First-principles data

fluorite cadmium fluoride (Fm-3m, no. 225) by LDA => atomic volume 13 Å^3/atom [expt.: volume 13.03 Å³/atom (diffraction)]
TlAs (P4/nmm, no. 129) by LDA (remark: doubtful) => near-Fermi-level density of states (DOS, window half-width ≈ 0.2 eV) 0.425 states/eV per atom
3C-SiC (F-43m) by LDA => average high-frequency dielectric constant 6.966, static refractive index n(0) averaged over directions 2.639, refractive index difference n_e − n_o 0.000 [expt.: electronic permittivity 6.52 (3C, 300 K), refractive index 2.64 (β (zincblende)); SiC (hexagonal (synthetic moissanite), P63mc): size of the birefringence 0.043 (single crystal, at 589 nm)]
Fe2Pt2Ga (C2/m, no. 12) by SCAN+rVV10 (remark: doubtful: it relaxed to a cell whose proportions differ from the given one's by over 8%) => near-Fermi-level density of states (DOS, window half-width ≈ 0.4 eV) 0.575 states/eV per atom, DOS spin polarization near E_F -40.53 %, largest local magnetic moment (spin contribution) 3.055 Bohr magnetons
Ga2NP (R3m), +3% biaxial strain in the (0001) plane by r²SCAN => a 3.630 Å, lattice parameter c 34.32 Å, calculated density 4.691 g/cc, average nearest-neighbour interatomic distance 2.097 Å, d_min(P–first shell) 2.278 Å, longest P bond length in the first coordination shell 2.344 Å
palmierite-type strontium orthovanadate, biaxially strained by -3% in the (10-10) plane by r²SCAN+SOC => energy relative to the unstrained structure 15.92 meV per atom, average in-plane normal stress (+ tensile, − compressive) -6.246 GPa
Ni3Sn4 (C2/m, no. 12) by r²SCAN => a 12.18 Å, b 4.059 Å, lattice parameter c 5.202 Å, calculated density 8.707 g/cc, average nearest-neighbour interatomic distance 2.584 Å, angle β between the conventional lattice vectors a and c 105.1 ° [expt.: a = 12.214, b = 4.06, c = 5.219 Å (diffraction, on the paper's own axes), density 8.65 g/cm³ (298 K)]
BaSrB2Se5 (P1) by GGA-PBEsol (remark: doubtful) => electron effective mass m* 1.28 m0
SrZrN2 (R-3m, no. 166) by PET-OMAD-S (machine-learned potential) => atomic volume 14 Å^3/atom
V2TaCrNb2C6 (C2, no. 5) by MACE-MPA-0 (machine-learned potential) (remark: not the ground state) => Debye temperature Θ_D from the average sound velocity 646.4 K
Mg2Cd2HgTe5 (Imm2), +0.8% biaxial strain in the (100) plane by ωB97X (remark: doubtful: the k-mesh, or the interpolation on it, may be too coarse) => calculated energy gap 6.3 eV
Pt3Rh (P-6m2) by r²SCAN+rVV10 => atomic volume 15 Å^3/atom
WAu5 (R32, no. 155) by HSE06 => calculated energy gap 0.0 eV
AlBN2 (P-4m2), +1% biaxial strain in the (001) plane by r²SCAN => atomic volume 8 Å^3/atom
W2Nb2Si3Ge (Pm) by HSE06 => calculated energy gap 0.0 eV
LiRuF6 (P312, no. 149) by LDA (remark: doubtful) => electron effective mass m* 5.08 m0